{"formula": "Cr4Zn2CO", "sg": "P-3m1", "xc": "GGA-PBEsol", "remark": "not the ground state; doubtful", "V/N [Å³/atom]": 10}
{"formula": "C3H3BrN2O3", "sg": "P2_1/m", "case": "under an applied pressure of 6 GPa", "xc": "r2SCAN+D3(BJ)", "V/N [Å³/atom]": 9}
{"formula": "A15 V3Ni", "case": "-2% axial strain in the [111] direction", "xc": "GGA-PBEsol", "V/N [Å³/atom]": 12}
{"formula": "Te2Se", "sg": "R3m", "case": "under an applied pressure of 1.5 GPa", "xc": "HSE06+D3", "V/N [Å³/atom]": 29}
{"formula": "Ni3In", "sg": "P63/mmc", "case": "spins ferromagnetic", "xc": "GGA-PBEsol", "V/N [Å³/atom]": 13}
{"formula": "KLaTa2O6", "sg": "Fm-3m", "xc": "GGA-PBEsol", "V/N [Å³/atom]": 13}
{"formula": "barium dititanate", "sg": "Pnma", "case": "+0.8% axial strain in the [010] direction", "xc": "GGA-PBEsol", "V/N [Å³/atom]": 14, "measured": "unstrained BaTi2O5 (C2): volume = 12.70 Å³/atom (293 K, diffraction)"}
{"formula": "Hg3PbS2Se2", "sg": "Cmm2", "xc": "r²SCAN", "V/N [Å³/atom]": 29}
{"formula": "Ba3SiO", "sg": "Pm-3m", "xc": "rMS-RPBEl", "V/N [Å³/atom]": 32}
{"formula": "PdNi3Au3In3", "sg": "P3m1", "xc": "r²SCAN", "V/N [Å³/atom]": 17}
{"formula": "Cs4Ca4AsPSb2", "sg": "Fmm2", "xc": "r²SCAN", "V/N [Å³/atom]": 40}
{"formula": "HgZn5S4Te2", "sg": "R3", "xc": "r²SCAN", "V/N [Å³/atom]": 23}
{"formula": "InAl2P2As", "sg": "P3m1", "xc": "PET-MAD-S 1.6 (machine-learned potential)", "V/N [Å³/atom]": 23}
{"formula": "Tl2SbBi", "sg": "R3m", "xc": "r²SCAN", "V/N [Å³/atom]": 39}
{"formula": "RuNiAl", "sg": "Cmcm", "xc": "MACE-MPA-0 (machine-learned potential)", "V/N [Å³/atom]": 13}
{"formula": "In2BP2As", "sg": "Cm", "xc": "HSE", "V/N [Å³/atom]": 21}